Simulation summary

formula & space group & case & theory & remark & result & experimental value \\
\hline
trigonal Sn$_{2}$CdSe$_{2}$Te & P3m1 & - & DFT (PBEsol) & - & enthalpy of formation -0.38 eV atom⁻¹ & - \\
monoclinic Al$_{2}$Cs$_{2}$N$_{2}$S & C2/m & - & PBEsol+D3(BJ) & - & enthalpy of formation -0.97 eV atom⁻¹ & - \\
cubic Mn$_{4}$ZrHf & F$\bar{4}$3m & - & TM & doubtful: it includes the strain energy of another functional's geometry & enthalpy of formation -0.22 eV atom⁻¹ & - \\
V3Cu & Pm-3n & - & DFT (PBEsol) & - & single-crystal elastic constant C44 66.11 GPa; largest on-site spin moment 0.174 μB; Poisson's ratio (Hill) 0.318; longitudinal acoustic velocity (polycrystalline average) 6.569 km s⁻¹; transverse acoustic velocity v$_{T}$ in polycrystalline form 3.397 km s⁻¹; Debye temperature from elastic wave velocities 487.3 K & - \\
TiNbMo2O6 & R3 & - & DFT (PBEsol) & doubtful; without LO-TO splitting & top zone-centre optical mode 613 cm-1 & - \\
rhombohedral Cu$_{2}$PdLa & R3m & - & HSE06 hybrid DFT & - & DOS within ~0.2 eV of E$_{F}$ 0.379 states/eV per atom; average Fermi velocity 5.762 10⁵ m/s & - \\
AgAuSn8 & C222 & - & optB88-vdW & - & DOS within ~0.2 eV of E$_{F}$ 0.489 states/eV per atom & - \\
monoclinic Au$_{2}$BaSiSe$_{2}$Te$_{2}$ & C2 & at the lattice parameters of BaAg$_{2}$SiSe$_{2}$Te$_{2}$ & HSE06 hybrid DFT & - & computed direct band gap 0.908 eV & - \\
orthorhombic TaY$_{3}$Se$_{7}$ & Cmcm & - & HSE06 hybrid DFT & - & computed direct band gap 1.110 eV & - \\
orthorhombic NbMo$_{3}$ & Cmcm & - & DFT (PBEsol) & without LO-TO splitting & top zone-centre optical mode 270 cm-1 & - \\
MnTe & Cmc21 & +0.8% uniaxial strain along [100] & optB88-vdW+U & - & V/N 33.2 Å³ per atom & unstrained MnTe (P63/mmc): volume = 25.25 Å³/atom (diffraction) \\
tetragonal Al$_{4}$Rh$_{2}$MoNb & P$\bar{4}$m2 & - & DFT (PBEsol) & - & DOS within ~0.2 eV of E$_{F}$ 0.742 states/eV per atom; single-crystal elastic constant C11 180.6 GPa; single-crystal elastic constant C12 184.1 GPa; single-crystal elastic constant C13 136.0 GPa; single-crystal elastic constant C33 238.8 GPa; single-crystal elastic constant C44 62.25 GPa & - \\